compound & symmetry & case & functional & remark & result & experiment \\
\hline
NiAs-type VP & P6$_3$/mmc & - & r2SCAN & - & E$_{form}$ -0.9 eV/atom & formation enthalpy -255.2 kJ/mol (298 K, relative to red phosphorus) \\
fcc Ir & - & - & AM05 & - & volume 14 Å^3/atom & volume 14.15 Å³/atom (diffraction) \\
VZr2N3 & I4/mmm & - & PBEsol & not the ground state & bulk modulus K 249 GPa & - \\
WMoN2 & P-6m2 & - & PBE & - & density of states N(E) averaged over approximately E$_F$ ± 0.2 eV 0.547 states/eV per atom; mean Fermi speed 6.051 10⁵ m/s & - \\
In$_2$GaPSb$_2$ & I$\bar{4}$m2 & - & PBE & - & volume 31 Å^3/atom & - \\
cubic CdTe & - & biaxially strained by +2.4% in the (001) plane & r2SCAN & - & volume 36 Å^3/atom & unstrained CdTe (F-43m): volume 34.01 Å³/atom (diffraction) \\
SrRu$_2$P$_2$ & I4/mmm & - & PBEsol & - & E$_{form}$ -1.0 eV/atom & - \\
akimotoite (MgSiO$_3$) & - & - & PBEsol & - & bulk modulus K 202 GPa & bulk modulus 212 GPa (ilmenite, Brillouin scattering) \\
shandite-type Ni$_3$Sn$_2$S$_2$ & - & - & RPBE & doubtful: it includes the strain energy of another functional's geometry & E$_{form}$ -0.2 eV/atom & - \\
D022 TiAl$_3$ & - & - & PBE & - & volume 16 Å^3/atom & - \\
alpha-Ti & P6$_3$/mmc & -3.6% biaxial strain in (0001), no Poisson relaxation & PBEsol & - & ρλ along the c-axis 8.670 10⁻¹⁶ Ω m²; strain energy 39.80 meV per atom; direction-averaged in-plane stress σ$_{ip}$ (positive for tension) -11.29 GPa & - \\
ZnMg$_2$N$_2$ & P$\bar{3}$m1 & - & r2SCAN & - & D$_{calc}$ 4.201 g/cm³; mean NN distance 2.117 Å; unit-cell edge length a 3.450 Å; unit cell dimension c 5.444 Å; avg. NN distance at the Zn site (6 neighbors) 2.403 Å & - \\
sphalerite ZnTe & - & biaxially strained by +1% in the (001) plane & PBEsol & - & conduction-band effective mass 0.08 m₀ & unstrained ZnTe (F-43m): electron mass 0.12 m_e (weighted average over directions) \\
rhombohedral Al$_4$C$_3$ & - & +0.75% strain applied along the [0001] axis & HSE06 & - & calculated band gap E$_g$ 2.1 eV & unstrained Al4C3 (R-3m): band gap 3.0 eV (approximate value) \\
4H-Ag & P63/mmc & at 2.5 GPa & SCC-DFTB (tight binding) & - & density of states N(E) averaged over approximately E$_F$ ± 0.2 eV 0.340 states/eV per atom; mean Fermi speed 11.37 10⁵ m/s & - \\
KAuTe & P63/mmc & - & r2SCAN & - & volume 31 Å^3/atom & volume 30.36 Å³/atom (diffraction) \\